Calculated properties

| Formula | Space group | System | Method | Remark | Result | lab value |
|---|---|---|---|---|---|---|
| ZnCrRhO4 | Imma | - | r2SCAN+U | - | density ρ 6.33 g cm⁻³ | - |
| Hf₄MnCo₃ | #229 | - | r2SCAN+rVV10 | - | total magnetic moment per atom 0.3 μB per atom | - |
| Ti₃VRu₄Os₄Ge₄ | #215 | - | DFT (PBEsol) | - | density ρ 12.54 g cm⁻³; formation energy ΔEcp relative to the most competing phases 46 meV atom⁻¹; electronic density of states at the Fermi level N(EF) 0.18 per eV per atom | - |
| CuFeRh₂O₅ | #194 | - | r2SCAN+U | - | bulk modulus 204 GPa | - |
| SiO₂ (silicon dioxide) | #122 | - | r2SCAN meta-GGA | - | V/N 15 A^3/atom | SiO2 (P3221): volume = 12.56 Å³/atom (diffraction) |
| TcNi₂B₂ (31-2) | #12 | no spin | r2SCAN meta-GGA | - | specific surface energy 2.5 J m-2 | - |
| La₂ScN₃ | #8 | - | r2SCAN meta-GGA | - | V/N 16 A^3/atom | - |
| CsRuClO₆ | #2 | - | r2SCAN meta-GGA | - | formation enthalpy -0.9 eV per atom | - |
| TcN (technetium mononitride) | #221 | - | r2SCAN meta-GGA | - | elastic shear modulus 175.4 GPa; modulus of elasticity in tension 451 GPa | - |
| Hf2Ti3C4 | C2/m | (201) surface | r2SCAN meta-GGA | - | specific surface energy 2.5 J m-2 | - |
| In₂CrO₃ | #12 | - | r2SCAN+U | - | density ρ 4.67 g cm⁻³; formation energy ΔEcp relative to the most competing phases 249 meV atom⁻¹ | - |
| CaCuNiTe3 | P3 | - | r2SCAN meta-GGA | the magnetic order is undecided | total magnetic moment per atom 0.0 μB per atom | - |